1. CaNiF6 (R-3): r2SCAN meta-GGA formation energy -2.68 eV/atom
2. Mo4Co2C (Fd-3m): r2SCAN meta-GGA density 9.60 g/cm³, energy above competing phases 47 meV/atom, cohesive energy 5.67 eV/atom, states at Fermi level 0.52 per eV per atom
3. CdSnAsP (I212121): HSE06 with spin-orbit coupling excess of the least direct gap over the band gap by HSE06 with spin-orbit coupling 0.00 eV, narrowing of HSE06's band gap by spin-orbit coupling 0.05 eV
4. YCoPO (P4/nmm): r2SCAN meta-GGA (remark: the magnetic order is undecided) largest atomic moment 0.59 μB, magnetisation 0.11 T, size of the spin polarisation at Fermi level 36 %, lead of parallel spins over the best other order 0.0 meV per magnetic atom
5. Mg2CdZnS4 (I-42m): r2SCAN+rVV10 bulk modulus 66 GPa
6. CdIn2GeAs4 (I-42m): r2SCAN meta-GGA density 5.52 g/cm³, energy above competing phases 6 meV/atom, cohesive energy 2.91 eV/atom
7. tetragonal SrMoO4: r2SCAN+rVV10 volume 14.4 Å³/atom [experimental value: volume = 14.71 Å³/atom (diffraction)]
8. Cu2Zn (P-3m1), (10-10)-oriented surface: r2SCAN+rVV10 surface energy 1.67 J/m2
9. BaTaO3 (Pm-3m): r2SCAN+rVV10 formation energy -3.22 eV/atom
10. α-BiTaO4, chromium incorporated on the bismuth sublattice (Cr_Bi): the study of a defect (r2SCAN, against HSE06's band edges) defect's formation energy in mid-gap, under the growth that favours it 1.78 eV
11. SiSe2 (P21/c): HSE06 hybrid DFT computed least direct gap 3.14 eV
12. ZrSnO3 (Pbam): HSE06 hybrid DFT formation energy -2.49 eV/atom
13. CaSnO3 (Pnma): G0W0 with the Bethe-Salpeter equation (from r2SCAN) (remark: estimated for the indirect exciton, with the direct one at 4.56 eV) computed optical gap by G0W0 and the Bethe-Salpeter equation 4.46 eV [experimental value: optical gap = 4.44 eV (at an unstated temperature)]
14. Y6O (Pnma): r2SCAN meta-GGA bulk modulus 52 GPa
15. SrRh3Zn2 (P6/mmm): r2SCAN+rVV10 density 8.50 g/cm³, energy above competing phases 26 meV/atom, cohesive energy 4.16 eV/atom, states at Fermi level 0.81 per eV per atom
16. famatinite Cu3SbS4 (I-42m): r2SCAN meta-GGA volume 19.4 Å³/atom [experimental value: volume = 19.55 Å³/atom (diffraction)]
17. Y3InN (Cmcm): r2SCAN meta-GGA bulk modulus 81 GPa
18. CuN3 (I41/amd): r2SCAN+rVV10 magnetic moment 0.00 μB/atom
19. beta-Zn2V2O7 (C2/m): r2SCAN+U magnetic moment 0.00 μB/atom
20. Cd4Te3Se (I-42m): r2SCAN+rVV10 shear modulus 14 GPa, Young's modulus 37 GPa
21. YScS2 (R-3m): r2SCAN+rVV10 shear modulus 53 GPa, Young's modulus 136 GPa
22. YTa(AsO4)2(SO4) (Cc): r2SCAN meta-GGA electronic permittivity by r2SCAN 2.86
23. Ba2MgAl7 (P-4m2): r2SCAN+rVV10 density 3.35 g/cm³, energy above competing phases 1 meV/atom, cohesive energy 3.51 eV/atom, states at Fermi level 0.23 per eV per atom
24. Gd2Te5 (Cmcm), (0 1 0)-oriented surface: r2SCAN meta-GGA surface energy 0.05 J/m2
25. FeZrCl6 (P-31c): HSE06 hybrid DFT computed least direct gap 3.24 eV
26. LaAl11 (I41/amd), (100) surface: r2SCAN meta-GGA surface energy 0.93 J/m2
27. Pd4B (C2/c), (0 1 0)-oriented surface: r2SCAN meta-GGA work function 4.44 eV
28. BaSr3Sn4O12 (Pm): HSE06 hybrid DFT computed band gap with spin-orbit coupling 3.36 eV, density 6.60 g/cm³, energy above competing phases 10 meV/atom
29. YPdAu2 (Pmmn): r2SCAN meta-GGA mean energy of a set of vacancies 1.15 eV
30. Sm2SnI2 (R-3m): r2SCAN+rVV10 volume 36.4 Å³/atom
31. fcc Ti: r2SCAN meta-GGA bulk modulus 78 GPa [experimental value: Ti (P63/mmc): bulk modulus = 107.7 GPa (293 K)]
32. AlSiTe (R-3m): r2SCAN meta-GGA density 3.62 g/cm³, energy above competing phases 2 meV/atom, cohesive energy 3.82 eV/atom